KCl in Cmcm by HSE06+D3 → calculated band gap 6.51 eV; vs experiment: KCl (Fm-3m): band gap = 8.7 eV (single crystal, direct)
SiC (silicon carbide) in #187 by DFT-HSE06 → calculated band gap 1.12 eV; vs experiment: SiC (4H, P63mc): band gap = 3.28 eV (300 K)
open-framework silicon (Si24) in #63 by DFT-HSE06 → calculated band gap 1.03 eV; vs experiment: band gap = 1.29 eV (powder, optical absorption edge)
Al4HfC4 in #164 by DFT-HSE06 → calculated band gap 0.48 eV
Ge2Si3 in P41212 by r2SCAN+rVV10 → calculated band gap 1.50 eV
Ca2Ag2Bi2Ge2O2H2S7 in #11 by DD-r2SCANH with spin-orbit coupling → calculated band gap 0.94 eV
Ag24CAs7HS31 in Cm by r2SCANh → calculated band gap 1.50 eV
V2AgKO6 in #15 by DFT-HSE06 → calculated band gap 3.46 eV
Ca7In2O10 in P-1 by DFT-HSE06 → calculated band gap 4.62 eV
Ta2AcCsO7 in #123 by DFT-HSE06 → calculated band gap 3.93 eV
Y2RbAsS2 in #164 by DFT-HSE06 → calculated band gap 1.36 eV
In(OH)2F in Pmn21 by HSE06+D3 → calculated band gap 4.88 eV
ordered In0.25Al0.75Sb in #31 by DFT-r2SCAN → calculated band gap 1.14 eV
Ba2YInO5 in Ima2 by DFT-HSE06 → calculated band gap 3.37 eV
TlPt8Mg7 in #139 by DFT-r2SCAN → calculated band gap 0.00 eV
MoTeSe in #58 by DFT-HSE06 → calculated band gap 1.23 eV
orthorhombic perovskite lanthanum indate by G0W0 with spin-orbit coupling → calculated band gap 4.69 eV
Y2CF2 in #164 by DFT-r2SCAN → calculated band gap 1.43 eV
Sn2KI4Br in #140 by DFT-HSE06 → calculated band gap 2.53 eV
Al2Ga7Ta3 in #12 by DFT-r2SCAN → calculated band gap 0.00 eV
Ir4CsSi4 in #65 by DFT-r2SCAN → calculated band gap 0.00 eV
Cu2B2O5 in #12 by r2SCAN+U+rVV10 → calculated band gap 2.05 eV
Hf3ZrN4 in P63/mmc by DFT-HSE06 → calculated band gap 0.00 eV
ZnHgSbI in #51 by HSE06+D3 → calculated band gap 1.90 eV